DFT results

[DFT-HSE06] ordered AgAl0.5In0.5S0.5Te1.5 (P1): enthalpy of formation = -0.5 eV/atom
[optB88-vdW] VMo3 (Fm-3m), at a pressure of 5 GPa: bulk elastic modulus = 265 GPa
[M06-SX] Mn2CoSi (F-43m), on the lattice of Mn2CoZn (remark: doubtful: the cells may be in different spin or electronic states, so their differences needn't come from the stated change): net spin moment = 0.5 μB/atom
[DFT-r2SCAN] fluorite-type PtSn2 (Fm-3m), +4.5% shear strain between [110] and [001]: ⟨dNN⟩ = 2.770 Å, minimum first-shell distance around Pt = 2.770 Å, maximum first-shell bond length around platinum = 2.845 Å
[GW (G₀W₀@r2SCAN)] ZrTeSe4 (C2/m), -3% (100) biaxial strain: calculated minimum direct energy gap = 0.959 eV
[N12] La2CoSiGe (Cm), ε_[100] = -0.8%, uniaxial: density of states within about 0.2 eV of the Fermi energy = 0.846 states/eV per atom
[PET-MAD-S 1.6+D3(BJ) (machine-learned potential)] C5H5FAtN (P21/m): enthalpy of formation = -0.3 eV/atom
[rigid-ion Morse (force field)] rutile-type ZrO2 (P42/mnm): average volume per atom = 13 Å³ per atom; vs measured: ZrO2 (P21/c): volume 11.88 Å³/atom (diffraction)